[PET-MAD-S 1.6+D3(BJ) (machine-learned potential)] hexagonal GaS, shear strain of +2.4% between the [1-100] and [0001] directions (remark: without LO-TO splitting): ω_max(Γ) = 365 1/cm [measured: unstrained GaS (β, P63/mmc): highest zone-centre phonon = 360.6 cm⁻¹ (single crystal, 298 K, A1g, highest Raman-active mode, Raman scattering)]
[HISS+SOC] Br1 Cl5 Cs2 Li4 [I-42m] (remark: doubtful): hole eff. mass (directional harmonic avg.) = 1.839 m0
[r2SCAN] N1 P7 Sn4 [R3]: electronic density of states near the Fermi level (within about 0.4 eV) = 0.210 states/eV per atom, energy of mixing ΔE_mix (reference states: SnN2 and SnP2, both in space group Pa-3) = 61.41 meV/atom
[PET-OMat-S (machine-learned potential)] Fe6 Mo1 Si4 W1 [I4/mmm]: isotropic aggregate V_S = 3.800 km s⁻¹, Debye temperature (elastic) = 561.1 K
[PBEsol] K1 Na1 O1 [P4/nmm]: ⟨ε_∞⟩ = 3.221, direction-averaged n(0) = 1.795, birefringence Δn (n_e − n_o) = 0.033
[PBEsol] Al2 Mg6 N1 [Fm-3m]: compression modulus = 56 GPa
[optB88-vdW] Na2TeI6 [P-31m], on the lattice of Ag2TeI6 (remark: without LO-TO splitting): ω_max(Γ) = 194 1/cm
[HSE06] In1 Zn2 Zr1 [P4/mmm]: formation enthalpy = -0.35 eV/atom
[HSE06] Cl6 Cs2 Ir1 Na1 [Fm-3m], uniaxially strained by -0.8% along [110]: theoretical VBM–CBM gap = 3.07 eV
[PBEsol] Mg1 Te2 [Pnnm]: volume = 29.6 Å3/atom [measured: Mg1 Te2 (Pa-3): volume = 28.89 Å³/atom (diffraction)]
[HSE06] C2 Ge1 Si5 [Amm2], under 4.5 GPa pressure: volume = 14.6 Å3/atom
[MS0] Hf2InC MAX phase, under 12 GPa pressure: volume = 16.1 Å3/atom
[HSE06] Al2 Cu1 Na1 Se4 [I-4]: volumetric mass density = 3.913 g/cm^3, mean distance to the closest neighbouring atom = 2.456 Å, unit cell dimension a = 5.992 Å, unit cell dimension c = 10.79 Å, mean distance between the sodium site and the 4 closest atoms = 2.754 Å
[HSE06] Na2 P1 Se4 Tl1 [I-42m]: theoretical lowest direct bandgap = 2.867 eV
[SCAN+rVV10] 1T-PtS2, under biaxial strain of +1.5% in the (10-10) plane: volume = 19.3 Å3/atom [measured: unstrained PtS2 (P-3m1): volume = 18.26 Å³/atom (diffraction)]
[PBEsol] In1 O3 P1 [Cmc2_1]: static dielectric constant ε_0 = 11.9
[r2SCAN] Cu1 Gd1 Ge2 Mn1 [I-4m2]: net magnetic moment μ = 2.18 Bohr magnetons per atom
[optPBE-vdW] C2 Mo2 N1 Nb1 [Amm2]: formation enthalpy = -0.50 eV/atom
[DD-r2SCANH] F1 In1 Mo1 O4 [C2/m]: theoretical VBM–CBM gap = 7.38 eV
[r2SCAN+SOC] IrAgCu2Al4 [Cmm2]: volume = 14.0 Å3/atom
[HISS] Pb4 Si1 Sn5 [R3m]: electronic density of states near the Fermi level (within about 0.2 eV) = 0.103 states/eV per atom
[PBEsol] Ge1 Hf3 O8 [I-42m] (remark: without LO-TO splitting): ω_max(Γ) = 742 1/cm
[HSE12s] Sn1 V1 Zr1 [P4/nmm]: volume = 19.3 Å3/atom
[PET-OMat-S (machine-learned potential)] Al4 Au1 Pd2 [Cmmm] (remark: without LO-TO splitting): ω_max(Γ) = 319 1/cm
[PBEsol] Ge3 Si2 Sn1 [Cm], under biaxial strain of +1% in the (001) plane (remark: without LO-TO splitting): ω_max(Γ) = 445 1/cm
[PET-OMat-S (machine-learned potential)] Cd2 Ge2 P3 Sb1 [C2]: formation enthalpy = -0.05 eV/atom
[TM] TiVCo2Sb2 [P-4m2]: volume = 16.2 Å3/atom
[SevenNet-l3i5 (machine-learned potential)] Ge5 S1 Te4 [C2/m]: modulus of rigidity (Hill average) = 27.95 GPa, modulus of elasticity (Hill average) = 70.30 GPa, Voigt-Reuss-Hill Poisson ratio ν_VRH = 0.257, longitudinal sound velocity v_l (polycrystalline) = 3.819 km s⁻¹, isotropic aggregate V_S = 2.183 km s⁻¹, Debye temperature (elastic) = 244.9 K
[LAK] C1 Si1 W2 [Pmm2] (remark: doubtful: it includes the strain energy of another functional's geometry): formation enthalpy = 0.25 eV/atom
[PBEsol] ScNi2Si2 [I4/mmm], on the lattice of EuNi2Si2: mean distance to the closest neighbouring atom = 2.463 Å, mean distance between the scandium site and the 16 closest atoms = 3.085 Å
[HSE06] Ca1 Mg2 P2 [P-3m1]: theoretical VBM–CBM gap = 2.11 eV
[SevenNet-0 (machine-learned potential)] AlSiO3 [P-31m]: volume = 11.3 Å3/atom